According to r2SCAN, Sc3Fe2Ge3 (Cmcm, no. 63) has a largest atomic magnetic moment of 2.32 Bohr magnetons, a μ_0M of 0.00 T, an abs((N_↑ − N_↓)/(N_↑ + N_↓)) at E_F of 0.00 % and an E(lowest non-FM order) − E(FM) of -26 meV per magnetic atom. At the r2SCAN+U level, NaCu2ScF8 (P4/mcc, no. 124) shows a magnetic moment of 0.00 Bohr magnetons per atom. At the r2SCAN level, AuScO (P-1, no. 2) shows a V/N of 15.7 Å^3/atom. According to r2SCAN, HfTi2Cr3Ge3 (Amm2, no. 38) has a density of 7.69 g cm⁻³, an energy relative to competing phases of 36 meV/atom, a cohesive energy of 4.65 eV per atom and a density of states at the Fermi level of 0.42 per eV per atom. According to HSE06 with spin-orbit coupling, Pb9Ti5O28 (Cmmm, no. 65) has a difference between the direct and fundamental band gaps (HSE06+SOC) of 0.00 eV and a SOC-induced band gap narrowing (HSE06) of -0.04 eV. At the r2SCAN level, Ta3CN (P3m1) shows an elastic shear modulus of 145 GPa and an E-modulus of 373 GPa. Experiment gives Nb (Im-3m) a volume of 18.07 Å³/atom (diffraction). At the r2SCAN level, Nb (Pm-3n) shows a V/N of 18.5 Å^3/atom. At the r2SCAN level, TiMn4Al3 (R-3m, no. 166) shows an enthalpy of formation of -0.32 eV per atom. According to r2SCAN, Ba2Sr2BeO5 (P-1, no. 2) has an enthalpy of formation of -2.87 eV per atom. In experiments on TeO2 (tetragonal, P41212), the bulk modulus is 46.75 GPa (298 K, isothermal, Hill average from single-crystal constants, ultrasonic pulse). At the r2SCAN+rVV10 level, TeO2 (tellurium dioxide) (P2_12_12_1, no. 19) shows a bulk modulus K of 46 GPa. At the r2SCAN level, Co2Zr2TaN5 (P-1, no. 2) shows a largest atomic magnetic moment of 2.08 Bohr magnetons, a μ_0M of 0.02 T and an abs((N_↑ − N_↓)/(N_↑ + N_↓)) at E_F of 12 %. According to r2SCAN, CoSnO3 (cobalt metastannate) (R3c, no. 161) has a magnetic moment of 0.00 Bohr magnetons per atom. At the r2SCAN+rVV10 level, Zn3Bi (R-3m, no. 166) shows a magnetic moment of 0.00 Bohr magnetons per atom. According to r2SCAN, Mn2SiN (P6_3/mmc, no. 194) has an elastic shear modulus of 79 GPa and an E-modulus of 191 GPa. At the r2SCAN level, TiMn (Pm-3m, no. 221) shows an elastic shear modulus of 55 GPa and an E-modulus of 136 GPa. At the r2SCAN+rVV10 level, MgPd5P4 (P21/c) shows a density of 7.16 g cm⁻³, an energy relative to competing phases of 89 meV/atom, a cohesive energy of 4.31 eV per atom and a density of states at the Fermi level of 0.33 per eV per atom. At the PBEsol level, Ti3Nb2Fe3Ru2Sb5 (Imm2, no. 44) shows a density of 8.15 g cm⁻³, an energy relative to competing phases of 88 meV/atom and a density of states at the Fermi level of 1.05 per eV per atom. According to r2SCAN, Ba3WInP4 (C2/c) has an enthalpy of formation of -0.94 eV per atom. At the r2SCAN level, a (010) slab of TaMnAl (Cmcm, no. 63) shows a work function φ of 4.38 eV. At the r2SCAN+rVV10 level, MnTiTe2 (P4/mmm) (remark: the magnetic order is undecided) shows a largest atomic magnetic moment of 4.02 Bohr magnetons, a μ_0M of 0.00 T, an abs((N_↑ − N_↓)/(N_↑ + N_↓)) at E_F of 0.00 % and an E(lowest non-FM order) − E(FM) of -3 meV per magnetic atom. At the PBEsol level, Mn2Be (I4/mcm, no. 140) shows a V/N of 9.2 Å^3/atom. At the r2SCAN level, the (331) surface of Cs2AgI (Fm-3m) shows a surface energy σ of 0.16 J/m^2. At the r2SCAN+U level, DyV8O12 (Imm2, no. 44) shows a bulk modulus K of 186 GPa. According to r2SCAN, BaSrZrO4 (Cm, no. 8) has a magnetic moment of 0.00 Bohr magnetons per atom. According to r2SCAN, YNiBi (P4/nmm, no. 129) has an elastic shear modulus of 30 GPa and an E-modulus of 79 GPa. According to HSE06, CdTh3Pa2Te4 (P4/mmm, no. 123) has a theoretical band gap of 0.00 eV. According to r2SCAN, YMoO4 (P-1) has a density of 5.26 g cm⁻³ and a cohesive energy of 6.38 eV per atom. Measurements on TiO2 (phase not stated) find a cohesive energy of 436 kcal/mol (298 K). Measurements on TiO2 (rutile, P42/mnm) find a density of 4.1 g/cm³ (powder). According to r2SCAN, TiO2 (titanium dioxide) (C2/c, no. 15) has a density of 3.15 g cm⁻³, an energy relative to competing phases of 104 meV/atom and a cohesive energy of 6.68 eV per atom. According to PBEsol, Ti3Fe4Ge (Im-3m, no. 229) has an enthalpy of formation of -0.48 eV per atom. At the r2SCAN+rVV10 level, MgZr2SnO6 (R3) shows a magnetic moment of 0.00 Bohr magnetons per atom. At the r2SCAN+U+rVV10 level, Cs2VO(SO4)2 (Cc, no. 9) (remark: the magnetic order is undecided) shows a magnetic moment of 0.00 Bohr magnetons per atom. At the r2SCAN level, Ta4Ge (P4/nbm) shows a V/N of 17.4 Å^3/atom.